With PBEsol, we obtain for orthorhombic ordered Sn0.5Ge0.5O2 (Cmmm, no. 65) (shear strain of +1.8% between the [001] and [010] directions) (remark: without LO-TO splitting) a highest phonon wavenumber at q = 0 (without LO–TO splitting) of 774 cm-1.
Calculations on B1 indium nitride (at 6 GPa) with PBE+rVV10L (remark: without LO-TO splitting) yield a highest phonon wavenumber at q = 0 (without LO–TO splitting) of 299 cm-1. Experimentally, InN (F-43m) has a highest zone-centre phonon of 457 cm⁻¹ (film, Raman scattering).
Calculations on Hg5SeTe4 (R3m) with Stillinger-Weber (force field) (remark: without LO-TO splitting) yield a highest phonon wavenumber at q = 0 (without LO–TO splitting) of 202 cm-1.
With SevenNet-l3i5 (machine-learned potential), we obtain for CoPd2NiAl4 (I4mm) (remark: without LO-TO splitting) a highest phonon wavenumber at q = 0 (without LO–TO splitting) of 331 cm-1.
With r²SCAN, we obtain for spinel Y2CdS4 (biaxially strained by -0.5% in the (001) plane) (remark: without LO-TO splitting) a highest phonon wavenumber at q = 0 (without LO–TO splitting) of 337 cm-1.
Calculations on trigonal Cr3ZrCN3 (P3m1, no. 156) with PET-OMat-S (machine-learned potential) (remark: without LO-TO splitting) yield a highest phonon wavenumber at q = 0 (without LO–TO splitting) of 731 cm-1.
With SevenNet-l3i5 (machine-learned potential), we obtain for hexagonal PbSrSn2O6 (P-6m2, no. 187) (remark: without LO-TO splitting) a highest phonon wavenumber at q = 0 (without LO–TO splitting) of 581 cm-1.
With PBEsol, we obtain for hexagonal tungsten carbide (P-6m2, no. 187) (remark: without LO-TO splitting) a highest phonon wavenumber at q = 0 (without LO–TO splitting) of 620 cm-1.